Q: What does PBEsol give for tetragonal CuNi$_{2}$Si [#123]?
A: The resistivity from phonons at 300 K (in the basal plane) is 13.90 μΩ cm, the resistivity from phonons at 300 K (along c) is 7.825 μΩ cm, the electron-phonon coupling constant λ is 0.290 and the electrons' mean free path at 300 K is 8.061 nm.

Q: What does r²SCAN give for tetragonal NbCoSi [#129]?
A: The resistivity from phonons at 300 K (in the basal plane) is 23.90 μΩ cm, the resistivity from phonons at 300 K (along c) is 33.07 μΩ cm, the electron-phonon coupling constant λ is 0.176 and the electrons' mean free path at 300 K is 9.401 nm.

Q: What does r²SCAN give for rhombohedral SrPdNiZn [#160] (remark: doubtful)?
A: The resistivity from phonons at 300 K (in the basal plane) is 12.71 μΩ cm, the resistivity from phonons at 300 K (along c) is 47.84 μΩ cm, the electron-phonon coupling constant λ is 0.302 and the electrons' mean free path at 300 K is 8.543 nm.

Q: What does PBEsol give for tetragonal Pd$_{2}$CuSn [#123]?
A: The resistivity from phonons at 300 K (in the basal plane) is 12.55 μΩ cm, the resistivity from phonons at 300 K (along c) is 6.961 μΩ cm, the electron-phonon coupling constant λ is 0.314 and the electrons' mean free path at 300 K is 11.45 nm.

Task: estimate the r²SCAN result for rhombohedral SrNiCuSi [#160] (lattice parameters set to SrNiCuGa values).
Answer: resistivity from phonons at 300 K (in the basal plane) 11.11 μΩ cm, resistivity from phonons at 300 K (along c) 174.0 μΩ cm, electron-phonon coupling constant λ 0.301 and electrons' mean free path at 300 K 8.962 nm

Task: estimate the r²SCAN result for tetragonal Lu$_{2}$S [#129].
Answer: resistivity from phonons at 300 K (in the basal plane) 54.61 μΩ cm, resistivity from phonons at 300 K (along c) 51.12 μΩ cm, electron-phonon coupling constant λ 0.393 and electrons' mean free path at 300 K 4.894 nm

Q: What does r²SCAN give for tetragonal Mg$_{4}$AuAl [#97]?
A: The resistivity from phonons at 300 K (in the basal plane) is 10.47 μΩ cm, the resistivity from phonons at 300 K (along c) is 9.546 μΩ cm, the electron-phonon coupling constant λ is 0.380 and the electrons' mean free path at 300 K is 12.90 nm.

Q: What does r²SCAN give for HfZn [P4/mmm] (on the lattice of TiZn)?
A: The resistivity from phonons at 300 K (in the basal plane) is 12.05 μΩ cm, the resistivity from phonons at 300 K (along c) is 19.92 μΩ cm, the electron-phonon coupling constant λ is 0.473 and the electrons' mean free path at 300 K is 6.709 nm.

Task: estimate the r²SCAN result for hexagonal TaNb$_{2}$AlB$_{8}$ [#191].
Answer: resistivity from phonons at 300 K (in the basal plane) 13.05 μΩ cm, resistivity from phonons at 300 K (along c) 21.84 μΩ cm, electron-phonon coupling constant λ 0.537 and electrons' mean free path at 300 K 8.226 nm

Q: What does r²SCAN give for rhombohedral CaLaS$_{2}$ [#166] (lattice parameters set to CaYS$_{2}$ values)?
A: The resistivity from phonons at 300 K (in the basal plane) is 21.70 μΩ cm, the resistivity from phonons at 300 K (along c) is 27.69 μΩ cm, the electron-phonon coupling constant λ is 0.339 and the electrons' mean free path at 300 K is 7.814 nm.

Q: What does r²SCAN give for YTa2Ga4 [I4/mmm]?
A: The resistivity from phonons at 300 K (in the basal plane) is 37.12 μΩ cm, the resistivity from phonons at 300 K (along c) is 23.25 μΩ cm, the electron-phonon coupling constant λ is 0.365 and the electrons' mean free path at 300 K is 6.715 nm.

Task: estimate the r²SCAN result for hexagonal AgNi$_{2}$In [#194].
Answer: resistivity from phonons at 300 K (in the basal plane) 12.91 μΩ cm, resistivity from phonons at 300 K (along c) 11.44 μΩ cm, electron-phonon coupling constant λ 0.302 and electrons' mean free path at 300 K 8.772 nm

Q: What does PBEsol give for MoCu3 [P63/mmc] (on the lattice of MoIr3)?
A: The resistivity from phonons at 300 K (in the basal plane) is 78.92 μΩ cm, the resistivity from phonons at 300 K (along c) is 73.03 μΩ cm, the electron-phonon coupling constant λ is 0.429 and the electrons' mean free path at 300 K is 2.318 nm.

Q: What does PBEsol give for ScTe [P4/nmm]?
A: The resistivity from phonons at 300 K (in the basal plane) is 27.59 μΩ cm, the resistivity from phonons at 300 K (along c) is 126.1 μΩ cm, the electron-phonon coupling constant λ is 0.430 and the electrons' mean free path at 300 K is 4.614 nm.

Task: estimate the PBEsol result for trigonal Ru$_{2}$Al$_{7}$ [#162] (remark: doubtful).
Answer: resistivity from phonons at 300 K (in the basal plane) 30.41 μΩ cm and electron-phonon coupling constant λ 0.791

Q: What does r²SCAN give for trigonal Ta$_{2}$ZrTiN$_{4}$ [#156]?
A: The resistivity from phonons at 300 K (in the basal plane) is 79.40 μΩ cm, the resistivity from phonons at 300 K (along c) is 56.58 μΩ cm, the electron-phonon coupling constant λ is 0.767 and the electrons' mean free path at 300 K is 3.216 nm.

Q: What does PBEsol give for tetragonal Sc$_{3}$NiCu$_{2}$ [#123] (lattice parameters set to Sc$_{3}$NiZn$_{2}$ values)?
A: The resistivity from phonons at 300 K (in the basal plane) is 22.63 μΩ cm, the resistivity from phonons at 300 K (along c) is 30.14 μΩ cm, the electron-phonon coupling constant λ is 0.474 and the electrons' mean free path at 300 K is 3.896 nm.

Q: What does PBEsol give for tetragonal Sr$_{2}$Sc [#139] (remark: doubtful)?
A: The resistivity from phonons at 300 K (in the basal plane) is 121.2 μΩ cm, the resistivity from phonons at 300 K (along c) is 190.6 μΩ cm, the electron-phonon coupling constant λ is 0.364 and the electrons' mean free path at 300 K is 3.272 nm.

Q: What does r²SCAN give for hexagonal TiIrPt [#194]?
A: The resistivity from phonons at 300 K (in the basal plane) is 46.60 μΩ cm, the resistivity from phonons at 300 K (along c) is 31.71 μΩ cm, the electron-phonon coupling constant λ is 0.616 and the electrons' mean free path at 300 K is 4.428 nm.

Q: What does r²SCAN give for tetragonal IrRh [#123]?
A: The resistivity from phonons at 300 K (in the basal plane) is 5.365 μΩ cm, the resistivity from phonons at 300 K (along c) is 5.443 μΩ cm, the electron-phonon coupling constant λ is 0.436 and the electrons' mean free path at 300 K is 7.297 nm.

Task: estimate the r²SCAN result for rhombohedral BaAuCuZn [#160].
Answer: resistivity from phonons at 300 K (in the basal plane) 17.38 μΩ cm, resistivity from phonons at 300 K (along c) 59.07 μΩ cm, electron-phonon coupling constant λ 0.505 and electrons' mean free path at 300 K 6.471 nm

Task: estimate the r²SCAN result for tetragonal W$_{2}$Si [#140].
Answer: resistivity from phonons at 300 K (in the basal plane) 29.62 μΩ cm, resistivity from phonons at 300 K (along c) 15.46 μΩ cm, electron-phonon coupling constant λ 0.594 and electrons' mean free path at 300 K 4.481 nm

Q: What does r²SCAN give for tetragonal SrRhZn [#129]?
A: The resistivity from phonons at 300 K (in the basal plane) is 12.80 μΩ cm, the resistivity from phonons at 300 K (along c) is 66.11 μΩ cm, the electron-phonon coupling constant λ is 0.322 and the electrons' mean free path at 300 K is 9.817 nm.

Q: What does r²SCAN give for ZnTi5 [P-6m2]?
A: The resistivity from phonons at 300 K (in the basal plane) is 47.04 μΩ cm, the resistivity from phonons at 300 K (along c) is 182.9 μΩ cm, the electron-phonon coupling constant λ is 0.532 and the electrons' mean free path at 300 K is 2.800 nm.

Task: estimate the r²SCAN result for tetragonal Mg$_{4}$La [#87].
Answer: resistivity from phonons at 300 K (in the basal plane) 46.33 μΩ cm, resistivity from phonons at 300 K (along c) 34.57 μΩ cm, electron-phonon coupling constant λ 0.347 and electrons' mean free path at 300 K 6.526 nm

Task: estimate the r²SCAN result for tetragonal CuRh$_{2}$Pt [#139] (lattice parameters set to IrRh$_{2}$Pt values).
Answer: resistivity from phonons at 300 K (in the basal plane) 12.96 μΩ cm, resistivity from phonons at 300 K (along c) 34.55 μΩ cm, electron-phonon coupling constant λ 0.277 and electrons' mean free path at 300 K 7.476 nm

Task: estimate the PBEsol result for PdNiGe [P4/nmm].
Answer: resistivity from phonons at 300 K (in the basal plane) 11.60 μΩ cm, resistivity from phonons at 300 K (along c) 12.49 μΩ cm, electron-phonon coupling constant λ 0.119 and electrons' mean free path at 300 K 25.29 nm

Q: What does r²SCAN give for tetragonal V$_{3}$Pd$_{2}$ [#139]?
A: The resistivity from phonons at 300 K (in the basal plane) is 18.07 μΩ cm, the resistivity from phonons at 300 K (along c) is 40.85 μΩ cm, the electron-phonon coupling constant λ is 0.427 and the electrons' mean free path at 300 K is 5.522 nm.

Q: What does PBEsol give for hexagonal WRu$_{3}$ [#194]?
A: The resistivity from phonons at 300 K (in the basal plane) is 31.43 μΩ cm, the resistivity from phonons at 300 K (along c) is 15.36 μΩ cm, the electron-phonon coupling constant λ is 0.711 and the electrons' mean free path at 300 K is 3.776 nm.

Q: What does r²SCAN give for hafnium indium carbide MAX phase [#194] (pressurized to 16 GPa)?
A: The resistivity from phonons at 300 K (in the basal plane) is 7.856 μΩ cm, the resistivity from phonons at 300 K (along c) is 37.93 μΩ cm, the electron-phonon coupling constant λ is 0.163 and the electrons' mean free path at 300 K is 17.28 nm.
In the lab, Hf2InC (P63/mmc) at ambient pressure shows a resistivity of 20 μΩ cm (polycrystal, 295 K).

Task: estimate the r²SCAN result for hexagonal Zr$_{4}$C$_{2}$AsSe [#187].
Answer: resistivity from phonons at 300 K (in the basal plane) 26.08 μΩ cm, resistivity from phonons at 300 K (along c) 72.08 μΩ cm, electron-phonon coupling constant λ 0.387 and electrons' mean free path at 300 K 6.146 nm

Task: estimate the r²SCAN result for Cu2PdZn4 [I4/mmm].
Answer: resistivity from phonons at 300 K (in the basal plane) 15.28 μΩ cm, resistivity from phonons at 300 K (along c) 8.454 μΩ cm, electron-phonon coupling constant λ 0.340 and electrons' mean free path at 300 K 13.35 nm